First-principles data

SbAl3As4 (P-43m)
functional: PET-OMAD-S (machine-learned potential)
volume: 25.0 Å³ per atom

BeO (F$\bar{4}$3m)
functional: PET-OMAD-S (machine-learned potential)
volume: 6.9 Å³ per atom
observed: BeO (P63mc): volume 6.90 Å³/atom (diffraction)

zinc-blende ZnS (F$\bar{4}$3m), (001) plane strained biaxially by -1.2%
functional: DFT (LDA)
volume: 18.5 Å³ per atom
observed: unstrained ZnS (F-43m): volume 19.78 Å³/atom (diffraction)

purple plague (AuAl$_2$), (001) plane strained biaxially by -1%
functional: AM05
volume: 18.0 Å³ per atom
observed: unstrained AuAl2 (Fm-3m): volume 18.00 Å³/atom (diffraction)

GaAlN$_2$ (R3m), (0001) plane strained biaxially by -1.6%
functional: DFT-r2SCAN
volume: 10.6 Å³ per atom

alpha-GeTe (R3m)
functional: PET-OMAD-S (machine-learned potential)
volume: 26.1 Å³ per atom
observed: GeTe (Fm-3m): volume 26.81 Å³/atom (diffraction)

TiNbC$_2$ (P4/mmm)
functional: DFT-PBEsol
volume: 10.5 Å³ per atom

MoSiAs (P4/nmm)
functional: PET-MAD-S 1.6 (machine-learned potential)
volume: 15.1 Å³ per atom

ZrPtGe (F-43m)
functional: DFT-PBEsol
volume: 19.2 Å³ per atom
observed: ZrPtGe (Pnma): volume 16.91 Å³/atom (295 K, diffraction)

wurtzite BN, (10$\bar{1}$0) plane strained biaxially by -2.4%
functional: DFT-PBE
volume: 5.7 Å³ per atom
observed: unstrained BN (F-43m): volume 5.91 Å³/atom (diffraction)

phi-AgIn2 (I4/mcm)
functional: DFT-r2SCAN
volume: 22.5 Å³ per atom
observed: volume 22.17 Å³/atom (diffraction)

gamma-CuBr, external pressure of 2 GPa
functional: DFT-PBEsol
volume: 21.1 Å³ per atom
observed: CuBr (F-43m) at ambient pressure: volume 23.03 Å³/atom (diffraction)

Ti2Cd (I4/mmm), -0.8% biaxial strain in the (001) plane
functional: MACE-MPA-0 (machine-learned potential)
volume: 18.2 Å³ per atom
observed: unstrained Ti2Cd (I4/mmm): volume 18.36 Å³/atom (diffraction)

Nb, external pressure of 1.5 GPa
functional: DFT-r2SCAN
volume: 17.9 Å³ per atom
observed: Nb (Im-3m) at ambient pressure: volume 18.56 Å³/atom (diffraction)

WC-type ZrTe, +2.4% [0001] uniaxial strain
functional: PET-OMAD-S (machine-learned potential)
volume: 23.5 Å³ per atom
observed: unstrained ZrTe (P-6m2): volume 23.68 Å³/atom (diffraction)

VNbCO (P3m1)
functional: PET-MAD-S 1.6 (machine-learned potential)
volume: 10.1 Å³ per atom